| formula | symmetry | method | average volume per atom [Å3/atom] | expt. |
|---|---|---|---|---|
| ZrSnS2Se2 | Pm | PBE+D3(BJ) | 23.7 | - |
| Al3Pt | Pm-3m | PET-OMat-S (machine-learned potential) | 15.1 | - |
| InAlPSb | R3m | MACE-MPA-0 (machine-learned potential) | 27.4 | - |
| MoN2Ti | P-6m2 | PBEsol | 9.5 | - |
| ordered AlP0.75As0.25 | Cm | PET-MAD-S 1.6 (machine-learned potential) | 21.1 | - |
| CdHg2S2Se2Zn | Pmm2 | Stillinger-Weber (force field) | 25.1 | - |
| AlGaN3Sc | Imm2 | MACE-MPA-0 (machine-learned potential) | 10.0 | - |
| InGaS3 | R32 | PBEsol | 19.9 | - |
| Ca2MgCdF8 | Pmm2 | PET-MAD-S 1.6+D3(BJ) (machine-learned potential) | 12.3 | - |
| bcc Ta | - | rev-vdW-DF2 | 18.0 | volume 18.01 Å³/atom (diffraction) |
| NiAs-type MoN | P63/mmc | PET-MAD-S 1.6 (machine-learned potential) | 10.0 | MoN (P63mc): volume 10.01 Å³/atom (diffraction) |
| B4N3P | Cm | r2SCAN | 7.3 | - |
| ordered Ga0.5Al0.5As | P3m1 | SevenNet-l3i5 (machine-learned potential) | 23.7 | - |
| ordered In0.5Al0.5N | Pmc21 | MACE-MPA-0 (machine-learned potential) | 13.0 | - |
| Al2LaO6Y | R32 | PBE | 10.9 | - |
| Cu5Zn | P-3m1 | PET-OMat-S (machine-learned potential) | 12.2 | - |